* dicadmium stannate (space group Pbam, No. 55), yttrium at the cadmium position (Y<sub>Cd</sub>), 1 of 8 replaced: r²SCAN+D3(BJ)-ATM calculated width of the largest electronic gap close to E<sub>F</sub> 1.249 eV, calculated energy gap between occupied and unoccupied states 0.000 eV
* columbite titanium(IV) oxide, lanthanum at the titanium position (La<sub>Ti</sub>), 1 of 8 replaced: SCAN0 calculated width of the largest electronic gap close to E<sub>F</sub> 2.237 eV, net spin magnetic moment per cell 1 μ_B, largest on-site spin moment 0.445 μ_B [experiment: TiO2 (Pbcn): band gap = 3.18 eV (powder, nanostructure, valence-loss EELS and UV-VIS diffuse reflectance)]
* Ca4LaB3O10 (space group Cm), S substituting for O (site 2 of 6), 1 in 20: r²SCAN+D3(BJ)-ATM calculated width of the largest electronic gap close to E<sub>F</sub> 4.615 eV, calculated energy gap between occupied and unoccupied states 4.615 eV
* Ba<sub>6</sub>Ni<sub>5</sub>O<sub>15</sub> (space group R32, No. 155): PBE0 calculated width of the largest electronic gap close to E<sub>F</sub> 3.148 eV, calculated energy gap between occupied and unoccupied states 3.148 eV, largest on-site spin moment 1.701 μ_B
* Pb<sub>5</sub>S<sub>2</sub>Se<sub>2</sub>Te (space group Cm, No. 8), neutral lithium interstitial defect (Li<sub>i</sub>), supercell of 30 atoms: hybrid DFT (HSE06) calculated width of the largest electronic gap close to E<sub>F</sub> 0.879 eV, calculated energy gap between occupied and unoccupied states 0.000 eV
* CaTl2O4 (space group Cmcm), neutral Ca vacancy, 42-atom cell: r²SCAN+D4 calculated width of the largest electronic gap close to E<sub>F</sub> 0.501 eV, calculated energy gap between occupied and unoccupied states 0.000 eV
* InAl<sub>3</sub>As<sub>3</sub>Sb (space group P3m1, No. 156), neutral arsenic-on-indium antisite defect (As<sub>In</sub>), supercell of 32 atoms: hybrid DFT (HSE06) calculated width of the largest electronic gap close to E<sub>F</sub> 0.660 eV, calculated energy gap between occupied and unoccupied states 0.660 eV
* Cd2SSe (space group R3m), neutral Se-on-S antisite (site 4 of 4), 48-atom cell: r²SCAN+rVV10 calculated width of the largest electronic gap close to E<sub>F</sub> 1.040 eV, calculated energy gap between occupied and unoccupied states 1.040 eV
* InGa<sub>2</sub>AlSb<sub>4</sub> (space group Amm2, No. 38): DFT (r2SCAN) calculated width of the largest electronic gap close to E<sub>F</sub> 0.415 eV, calculated energy gap between occupied and unoccupied states 0.415 eV
* TlSnCl3 (space group R3c): TM (remark: doubtful: it relaxed to a cell whose proportions differ from the given one's by over 8%) calculated width of the largest electronic gap close to E<sub>F</sub> 3.145 eV, calculated energy gap between occupied and unoccupied states 3.145 eV
* GeBi<sub>2</sub>Te<sub>4</sub> (space group R-3m, No. 166): DFT (LDA) calculated width of the largest electronic gap close to E<sub>F</sub> 0.593 eV, calculated energy gap between occupied and unoccupied states 0.593 eV [experiment: band gap = 0.2 eV]
* TiSi<sub>2</sub>C<sub>3</sub> (space group Cm, No. 8), neutral carbon vacancy (V<sub>C</sub>) (site 2 of 6), supercell of 48 atoms: BEEF-vdW (remark: doubtful) calculated width of the largest electronic gap close to E<sub>F</sub> 0.584 eV
* orthorhombic calcium titanium trioxide (space group Pnma, No. 62): TM calculated width of the largest electronic gap close to E<sub>F</sub> 2.575 eV, calculated energy gap between occupied and unoccupied states 2.575 eV [experiment: band gap = 3.5 eV (orthorhombic perovskite)]
* In<sub>2</sub>Al<sub>4</sub>P<sub>5</sub>As (space group P3m1, No. 156): LC-ωPBE calculated width of the largest electronic gap close to E<sub>F</sub> 6.808 eV, calculated energy gap between occupied and unoccupied states 6.808 eV
* tellurium(IV) bromide (space group P-1, No. 2), neutral native tellurium interstitial (Te<sub>i</sub>), supercell of 30 atoms: HSE06+D3(BJ) calculated width of the largest electronic gap close to E<sub>F</sub> 1.885 eV, calculated energy gap between occupied and unoccupied states 1.885 eV
* orthorhombic perovskite strontium tin oxide (space group Pnma, No. 62): vdW-DF-cx calculated width of the largest electronic gap close to E<sub>F</sub> 1.851 eV, calculated energy gap between occupied and unoccupied states 1.851 eV [experiment: band gap = 4.1 eV]